DFT results

crystal  space group  system  functional  remark  result  measured
Ba1 P1 Pt2  I4₁/amd  +4.5% (110) biaxial strain  DFT-r2SCAN  -  DOS near EF (about ±0.2 eV) 0.284 states/eV per atom; strain-induced change in total energy 35.88 meV per atom; mean in-plane normal stress in the tension-positive convention 4.931 GPa  -
Mn2 Ni1 Pd1 Pt2 Ru2  C2/m  -  DFT-PBEsol  -  DOS near EF (about ±0.2 eV) 1.128 states/eV per atom; DOS spin polarization near EF 34.80 %; VRH shear modulus G 132.0 GPa; polycrystalline Young's modulus (Hill) 335.3 GPa; highest spin magnetic moment among all atomic sites 3.033 Bohr magnetons; Poisson's ratio (Voigt–Reuss–Hill average) 0.270  -
Ge1 Pb1 S3  P3̄1m  -  r²SCAN+rVV10  doubtful  DOS near EF (about ±0.2 eV) 0.496 states/eV per atom  -
Ga1 Mg2 Zr1  I4/mmm  lattice fixed to that of ZrIn₂Ga  SCAN  -  DOS near EF (about ±0.2 eV) 1.016 states/eV per atom; average band velocity magnitude at EF 3.156 10⁵ m/s  -
C4 Ta1 W2 Zr1  P2/m  -  OFR2  -  DOS near EF (about ±0.2 eV) 0.339 states/eV per atom  -
Pd1 V4  Fmmm  4 GPa  mBEEF  -  DOS near EF (about ±0.2 eV) 1.201 states/eV per atom  -
As2 Ca2 Cl2 O1 Ti2  I4/mmm  +1.5% (001) biaxial strain  DFT-PBEsol  -  DOS near EF (about ±0.2 eV) 0.523 states/eV per atom; highest spin magnetic moment among all atomic sites 0.003 Bohr magnetons; strain-induced change in total energy 5.300 meV per atom; mean in-plane normal stress in the tension-positive convention 3.010 GPa  -
DyCsSe2  R-3m  on the lattice of DyTlSe2  DFT-HSE06  doubtful: the run may have ended in a false, metastable or unconverged electronic or spin state  DOS near EF (about ±0.2 eV) 0.723 states/eV per atom; DOS spin polarization near EF -100 %  -
Bi1 Ta1 Ti2 Zr4  Amm2  -  vdW-DF  -  DOS near EF (about ±0.2 eV) 1.204 states/eV per atom  -
Mn1 Rh1 Zn6  Fm3̄m  -  MS-B86bl  -  DOS near EF (about ±0.2 eV) 0.475 states/eV per atom; DOS spin polarization near EF -22.81 %; highest spin magnetic moment among all atomic sites 3.050 Bohr magnetons  -
Al2 Cu4 Ni1  R3̄m  +2.4% [112̄0] uniaxial strain  DFT-PBEsol  -  DOS near EF (about ±0.2 eV) 0.373 states/eV per atom; strain-induced change in total energy 2.084 meV per atom; uniaxial stress (tension positive) 2.442 GPa  -
Ni4Cd3Al  I4/mmm  -  DFT-HSE06  -  DOS near EF (about ±0.2 eV) 0.420 states/eV per atom  -
Ta4Mo3  C2/m  +1% biaxial strain in the (001) plane, other dimensions held  SOGGA11  -  DOS near EF (about ±0.2 eV) 0.705 states/eV per atom; strain-induced change in total energy 4.369 meV per atom; mean in-plane normal stress in the tension-positive convention 4.479 GPa  -
Ge1 Se1 Te1  -  atomically thin sheet  vdW-DF-cx  -  DOS near EF (about ±0.2 eV) 0.638 states/eV per atom  -
Nb3 Pt2  P6₃/mmc  lattice fixed to that of Mo₃Pt₂  DFT-PBEsol  -  DOS near EF (about ±0.2 eV) 0.803 states/eV per atom  -
Ag1 Bi2 In2 La1  P3̄m1  -  DFT-r2SCAN  -  DOS near EF (about ±0.2 eV) 0.551 states/eV per atom  -
Cr1 Cu3 Te4  P4̄3m  -  DFT-PBEsol  -  DOS near EF (about ±0.2 eV) 0.386 states/eV per atom; DOS spin polarization near EF 95.19 %; highest spin magnetic moment among all atomic sites 1.549 Bohr magnetons  -
Al1 Pb1 Sb1  P3̄m1  -  r²SCAN+rVV10  -  DOS near EF (about ±0.2 eV) 0.162 states/eV per atom  -
full-Heusler FeCo₂Ga  -  -  HISS  -  DOS near EF (about ±0.2 eV) 0.394 states/eV per atom; DOS spin polarization near EF -46.05 %; highest spin magnetic moment among all atomic sites 3.350 Bohr magnetons  -
Co1 Ti1  Pm3̄m  -2% (110) biaxial strain  BEEF-vdW  -  DOS near EF (about ±0.2 eV) 0.984 states/eV per atom; average band velocity magnitude at EF 3.306 10⁵ m/s; DOS spin polarization near EF 37.87 %; highest spin magnetic moment among all atomic sites 0.931 Bohr magnetons; strain-induced change in total energy 9.388 meV per atom; mean in-plane normal stress in the tension-positive convention -5.402 GPa  -
Ag1 Au1 Ce2 Si2  P3m1  -  PBEsol+SOC  -  DOS near EF (about ±0.2 eV) 3.053 states/eV per atom; highest spin magnetic moment among all atomic sites 0.666 Bohr magnetons; maximum absolute local orbital moment 0.510 Bohr magnetons  -
Fe1 La2 Ru1 Si4  Amm2  -  DFT-PBEsol  -  DOS near EF (about ±0.2 eV) 0.565 states/eV per atom  -
Al1 Y4 Zn2  R3̄m  -  DFT-HSE06  -  DOS near EF (about ±0.2 eV) 0.786 states/eV per atom; VRH shear modulus G 25.68 GPa; polycrystalline Young's modulus (Hill) 65.49 GPa; stiffness matrix element C11 86.65 GPa; stiffness matrix element C12 44.43 GPa; stiffness matrix element C13 21.09 GPa  -
Sc3CoGa3Ge2  P-62m  -0.75% uniaxial strain along [1-100]  MS-B86bl  -  DOS near EF (about ±0.2 eV) 0.290 states/eV per atom  -
Ge2 In4 La3  C2/m  -  HSEsol  -  DOS near EF (about ±0.2 eV) 0.297 states/eV per atom  -
Sn1 Ti3  Pm3̄m  (110)-plane biaxial strain: +2.4%, cell clamped out of plane  MS-B86bl  -  DOS near EF (about ±0.2 eV) 1.343 states/eV per atom; average band velocity magnitude at EF 1.749 10⁵ m/s; strain-induced change in total energy 15.58 meV per atom; mean in-plane normal stress in the tension-positive convention 6.015 GPa  -
B4 Cr1 W3  Imm2  +1.5% strain along [100], no Poisson relaxation  MS-B86bl  -  DOS near EF (about ±0.2 eV) 0.407 states/eV per atom  -
Co1 Ir1 Zn6  Pmm2  -  optPBE-vdW  -  DOS near EF (about ±0.2 eV) 0.480 states/eV per atom  -
Co3 Cu1 Pt3  Cm  strained +2.25% in shear between [001] and [010]  DFT-PBEsol  -  DOS near EF (about ±0.2 eV) 0.986 states/eV per atom; DOS spin polarization near EF -60.00 %; highest spin magnetic moment among all atomic sites 1.862 Bohr magnetons; strain-induced change in total energy 2.633 meV per atom; τ 2.921 GPa  -
SnFe3  Pm-3m  -  WC  -  DOS near EF (about ±0.2 eV) 0.861 states/eV per atom; average band velocity magnitude at EF 2.407 10⁵ m/s; DOS spin polarization near EF -53.17 %; highest spin magnetic moment among all atomic sites 2.219 Bohr magnetons  SnFe3 (P63/mmc): ordered moment 2.2 μB (for Fe, saturation magnetisation)
Li3In  I4/mmm  on the lattice of Pd3In  DFT-HSE06  -  DOS near EF (about ±0.2 eV) 0.313 states/eV per atom; average band velocity magnitude at EF 9.949 10⁵ m/s; stiffness matrix element C11 38.44 GPa; stiffness matrix element C12 45.51 GPa; stiffness matrix element C13 43.95 GPa; stiffness matrix element C33 34.89 GPa  -
PuNTe  P4/nmm  -  PBEsol+SOC  -  DOS near EF (about ±0.2 eV) 1.696 states/eV per atom; highest spin magnetic moment among all atomic sites 3.444 Bohr magnetons; maximum absolute local orbital moment 1.364 Bohr magnetons  -